Simulation summary

crystal; symmetry; case; measured; method; remark; result
Cd3Mg2Te5; R3m; +0.8% biaxial strain in the (0001) plane; -; LAK; -; CBM effective mass 0.14 m_0
epsilon-Ni₃N; -; -; -; hybrid DFT (HSE06); -; "DOS near E_F (about ±0.2 eV) 0.327 states/eV per atom; Hill shear modulus 80.71 GPa; E_VRH 214.4 GPa; elastic stiffness coefficient c11 305.5 GPa; elastic stiffness coefficient c12 152.6 GPa; elastic stiffness coefficient c13 160.0 GPa"
B₂SbAs; Cm, No. 8; +1% axial strain in the [100] direction; -; GLLB-SC; -; hole effective mass m_h* harmonically averaged over directions 0.286 m_0
MgScS2; R-3m; -; -; DFT-PBEsol; without LO-TO splitting; highest-frequency Γ mode without LO–TO splitting 309 cm-1
Al₇PAs₂Sb₄; R3m, No. 160; lattice parameters set to Ga₇PAs₂Sb₄ values; -; hybrid DFT (HSE06); -; computed band gap 1.06 eV
In8N3As4P; P3m1; -; -; OFR2; doubtful: it includes the strain energy of another functional's geometry; heat of formation -0.05 eV per atom
yttrium lead carbide Y₂PbC; P6₃/mmc, No. 194; lattice parameters set to Y₂SnC values; -; DFT (r2SCAN); -; "elastic stiffness coefficient c33 167.4 GPa; elastic stiffness coefficient c44 51.13 GPa; Poisson's ratio ν_H in the Hill approximation 0.244; longitudinal sound velocity v_l (polycrystalline) 4.669 km s⁻¹; transverse elastic wave velocity in the polycrystal 2.718 km s⁻¹; Debye temperature derived from elastic moduli 318.0 K"
intermetallic U₂NiAgSn₂; P6̄m2, No. 187; -; -; PET-OMat-S (machine-learned potential); -; lowest ω_opt(Γ) (< 0 if imaginary) 70.49 cm-1
intermetallic AuCu₂Al; P4/mmm, No. 123; lattice parameters set to PdCu₂Al values; -; DFT (r2SCAN); -; bulk elastic modulus 200 GPa
zirconium telluride ZrTe₃; P4/mmm, No. 123; -; -; DFT-PBEsol; -; heat of formation -0.13 eV per atom
yttrium oxide Y₅O₇; C2/m, No. 12; ε = +4.5% along [010], all other strain components zero; -; r²SCAN+SOC; -; computed band gap 0.00 eV
Tl; Im-3m; -; "C11 = 43 GPa (at 523 K, by inelastic neutron scattering), C12 = 39 GPa (at 523 K, by inelastic neutron scattering); Tl (P63/mmc): shear modulus = 2.7 GPa, Young's modulus = 7.94 GPa (polycrystal, 298 K)"; DFT-PBEsol; -; "DOS near E_F (about ±0.2 eV) 0.445 states/eV per atom; ⟨v_F⟩ 12.88 10⁵ m/s; Hill shear modulus 7.53 GPa; E_VRH 21.14 GPa; elastic stiffness coefficient c11 41.18 GPa; elastic stiffness coefficient c12 34.62 GPa"
C₆F₄Br₂; P2₁/c, No. 14; lattice parameters set to C₆F₄I₂ values; -; HSE06+D3(BJ); -; CBM effective mass 0.65 m_0
bcc W; -; ε = -1.5% along [110], all other strain components zero; -; DFT (r2SCAN); -; "average nearest-neighbor distance 2.720 Å; minimum first-shell distance around W 2.720 Å; longest W bond length in the first coordination shell 2.748 Å"
BaCuSO₆; P312, No. 149; -; -; MACE-MPA-0 (machine-learned potential); -; "elastic stiffness coefficient c44 26.06 GPa; Poisson's ratio ν_H in the Hill approximation 0.327; longitudinal sound velocity v_l (polycrystalline) 5.400 km s⁻¹; transverse elastic wave velocity in the polycrystal 2.741 km s⁻¹; Debye temperature derived from elastic moduli 383.5 K"
ZrAg2Ga; Fm-3m; -; -; DFT-PBEsol; -; cell volume per atom 17.5 Å³/atom
potassium palladium mercury chloride K₂PdHg₂Cl₈; C2/m, No. 12; -; -; DD-r²SCANH; -; computed band gap 4.53 eV
intermetallic CsKInBi; R3m, No. 160; -; -; DFT (r2SCAN); -; heat of formation -0.31 eV per atom
magnesium aluminum phosphide MgAl₂P₂; P6₃/mmc, No. 194; -; -; MACE-MPA-0 (machine-learned potential); -; "Hill shear modulus 34.40 GPa; E_VRH 89.29 GPa; elastic stiffness coefficient c11 132.0 GPa; elastic stiffness coefficient c12 53.32 GPa; elastic stiffness coefficient c13 42.57 GPa; elastic stiffness coefficient c33 122.8 GPa"
rubidium potassium copper carbide RbKCu₂C₄; P4̄m2, No. 115; pressurized to 2 GPa; -; DFT (r2SCAN); -; computed band gap 1.79 eV
AsInO₃; Pnma, No. 62; -; -; SevenNet-l3i5 (machine-learned potential); -; cell volume per atom 12.9 Å³/atom
intermetallic AgScInAl; Pmmm, No. 47; -; -; PET-OMAD-S (machine-learned potential); -; "Hill shear modulus 40.57 GPa; E_VRH 104.6 GPa; Poisson's ratio ν_H in the Hill approximation 0.289; longitudinal sound velocity v_l (polycrystalline) 4.594 km s⁻¹; transverse elastic wave velocity in the polycrystal 2.501 km s⁻¹; Debye temperature derived from elastic moduli 312.0 K"
uranium palladium silicide UPd₂Si₂; I4/mmm, No. 139; biaxially strained by +2.4% in the (001) plane; -; DFT (LDA); -; magnetization M 0.00 μB/atom
barium hafnium oxide Ba₄Hf₃O₁₀; I4/mmm, No. 139; -; -; MACE-MPA-0 (machine-learned potential); -; "Hill shear modulus 74.95 GPa; E_VRH 189.7 GPa; elastic stiffness coefficient c11 257.2 GPa; elastic stiffness coefficient c12 73.03 GPa; elastic stiffness coefficient c13 78.66 GPa; elastic stiffness coefficient c33 239.7 GPa"
MgTeMoO₆; P2₁2₁2, No. 18; biaxially strained by +3% in the (001) plane; -; HSE06+BSE; -; "binding energy of the first direct exciton 0.879 eV; energy of the first bright exciton 3.543 eV; refractive index n at 589 nm with electron-hole interaction 2.305"
manganese cobalt germanide MnCoGe; P6₃/mmc, No. 194; -; -; DFT (LDA); -; cell volume per atom 11.3 Å³/atom
Mg₃ZnGe₂Si₂O₁₂; P1, No. 1; -; -; AM05; -; computed band gap 3.16 eV
SrMgS₂O₈; R3̄, No. 148; -; -; WC; doubtful: it includes the strain energy of another functional's geometry; heat of formation -2.13 eV per atom
manganese zirconium fluoride MnZrF₆; R3̄, No. 148; -; -; PBEsol+U; doubtful: it relaxed to a cell whose proportions differ from the given one's by over 8%; cell volume per atom 14.6 Å³/atom
intermetallic CrCo₂; Cm, No. 8; pressurized to 8 GPa; -; DFT-PBEsol; -; cell volume per atom 10.0 Å³/atom
Mg6RhPt5; Cmmm; -1.5% uniaxial strain along [010]; -; LDA (VWN); -; DOS near E_F (about ±0.4 eV) 0.258 states/eV per atom
Cd₇S₅Se₂; C2/m, No. 12; -; -; DFT (r2SCAN); -; mean distance d_avg of the 6 nearest atoms from the Cd site 2.762 Å